DFT results

formula; space group; case; theory; remark; result; measured
orthorhombic ZrCu; Cmmm; -; PBEsol; -; volume 16.6 Å³/atom; -
Cu3Au-type Pt3Pb; -; -; HSE06; -; density of states within about 0.4 eV of the Fermi level 0.221 states/eV per atom; -
Ba2ZnHgO4; P21/m; 2 + 2 superlattice; HSE06; -; "onset of strong absorption (10 per μm) 4.543 eV; reflectance at 589 nm 8.948 %; refractive index at 589 nm 1.854; extinction coefficient at 589 nm 0.000; refractive index at 193 nm 2.126; extinction coefficient at 193 nm 0.769"; -
monoclinic Fe3CoPdPt; P2/m; 1 + 1 superlattice; PBEsol; -; "mean distance from Pd to its 13 nearest neighbours 2.687 Å; mean distance from Pt to its 13 nearest neighbours 2.687 Å"; -
tetragonal Fe2Pt3Ni; P4/mmm; -; HSE06; doubtful: it includes the strain energy of another functional's geometry; energy of formation -0.46 eV/atom; -
SiSe2; I-42d; -; HSE06; -; calculated band gap 3.49 eV; SiSe2 (phase not stated): band gap = 2.4 eV
Sc4CuAuZnAl; R-3m; 2 + 2 superlattice; HSE06; -; calculated band gap 0.00 eV; -
tetragonal KNbO3; P4mm; -; WC; -; volume 12.8 Å³/atom; volume = 12.98 Å³/atom (diffraction)